First-principles data

Crystal & Symmetry & System & Method & Remark & Formation energy per atom [eV per atom] & experiment \\
\hline
Na$_{2}$O (sodium oxide) & R-3m, rhombohedral & - & HSE06 & - & -1.1 & Na2O (Fm-3m): formation enthalpy -100.7 kcal/mol (298 K) \\
Zr$_{2}$GeAs$_{3}$ & P-4m2, tetragonal & - & r²SCAN & - & -0.9 & - \\
NaTbS$_{2}$ & R-3m, rhombohedral & - & r²SCAN & doubtful: the cells may be in different spin or electronic states, so their differences needn't come from the stated change & -2.1 & - \\
PtTa2Te6 & P-1 & - & rMS-RPBEl & doubtful: it includes the strain energy of another functional's geometry & -0.4 & - \\
Cu$_{4}$Rh & I4/m, tetragonal & - & SevenNet-l3i5 (machine-learned potential) & - & 0.0 & - \\
BeSnPAs & Cc, monoclinic & - & PET-OMAD-S (machine-learned potential) & - & -0.2 & - \\
Mg$_{2}$TiO$_{4}$ (magnesium orthotitanate) & P4$_{3}$22, tetragonal & - & r²SCAN & - & -3.2 & Mg2TiO4 (Fd-3m): formation enthalpy -2165 kJ/mol, or -3.2056 eV/atom (298 K) \\
CoAgPtNiAl$_{4}$ & Pmmm, orthorhombic & - & HSE06 & doubtful: it relaxed to a cell whose proportions differ from the given one's by over 8% & -0.6 & - \\
MoW$_{3}$S$_{7}$Te & P3m1, trigonal & - & optB86b-vdW & - & -0.9 & - \\
PdCu$_{4}$Sn & F-43m, cubic & - & rMS-RPBEl & doubtful: it includes the strain energy of another functional's geometry & -0.1 & - \\
ScAlPAs & I41md & - & PBEsol & - & -0.8 & - \\
Cu$_{7}$Ag & Fm-3m, cubic & - & PET-OMAD-S (machine-learned potential) & - & 0.1 & - \\
Ba$_{2}$Ta$_{3}$O$_{8}$ & C2/m, monoclinic & - & r²SCAN & - & -2.9 & - \\
BaPAs & P2$_{1}$/m, monoclinic & - & PET-MAD-S 1.6 (machine-learned potential) & - & -0.9 & - \\
BaRhO$_{3}$ (barium rhodate) & P6$_{3}$/mmc, hexagonal & - & MS-B86bl & doubtful: it includes the strain energy of another functional's geometry & -1.6 & - \\
NdOI & P4/nmm, tetragonal & - & rVV10 & doubtful & -3.0 & - \\
Cd2Be3S5 & I-4m2 & - & r²SCAN & - & -1.0 & - \\
Cr$_{2}$Au$_{5}$Si & Pbam, orthorhombic & - & optB86b-vdW & not the ground state; doubtful: it includes the strain energy of another functional's geometry & 0.1 & - \\
SbS$_{3}$ & Cmcm, orthorhombic & - & HSE06+D3(BJ) & - & -0.1 & - \\
LuCo$_{2}$Ga$_{2}$ & I4/mmm, tetragonal & - & r²SCAN & - & -0.3 & - \\
FeCo2Ni5 & Cmmm & - & HSE06 & doubtful: it includes the strain energy of another functional's geometry & -0.1 & - \\
FePt$_{3}$Ni$_{2}$ & P-1, triclinic & P-1 atomic arrangement & r²SCAN+rVV10 & doubtful: it includes the strain energy of another functional's geometry & -0.2 & - \\
BeSnZnSe$_{3}$ & P3m1, trigonal & - & PET-OMat-S (machine-learned potential) & doubtful: it relaxed to a cell whose proportions differ from the given one's by over 8% & -0.4 & - \\
Sn$_{6}$H$_{12}$N$_{3}$OP & R3m, rhombohedral & - & MACE-MPA-0+D3(BJ) (machine-learned potential) & - & 0.1 & - \\
Cd$_{2}$SSe & P3m1, trigonal & - & PBEsol & - & -0.6 & - \\
AuNCO & R-3, rhombohedral & - & OFR2 & doubtful: it includes the strain energy of another functional's geometry & 0.4 & - \\
Y$_{4}$AuZn & P4/mmm, tetragonal & - & r²SCAN & - & -0.4 & - \\
V$_{4}$MoGe$_{3}$ & I4/mcm, tetragonal & - & PET-MAD-S 1.6 (machine-learned potential) & - & -0.3 & - \\
KAgO$_{2}$ & C2/c, monoclinic & - & vdW-DF2 & - & -0.9 & - \\
chrysene (C$_{18}$H$_{12}$) & - & - & rVV10 & - & -0.1 & formation enthalpy 145 kJ/mol (298.15 K, combustion calorimetry) \\
RhCu3Al3 & R3m & - & HSE06 & - & -0.3 & - \\
Ge₅SnSTeSe₄ & Cm, no. 8 & - & r²SCAN & doubtful: it includes the strain energy of another functional's geometry & -0.2 & - \\